{"compound": "AgNi2Sn", "space_group": "Fm-3m", "method": "vdW-DF-cx", "volume [Å3/atom]": 14.5}
{"compound": "Ti2CS", "space_group": "P63/mmc", "method": "r2SCAN meta-GGA", "volume [Å3/atom]": 12.5, "lab value": "volume 12.49 Å³/atom (diffraction)"}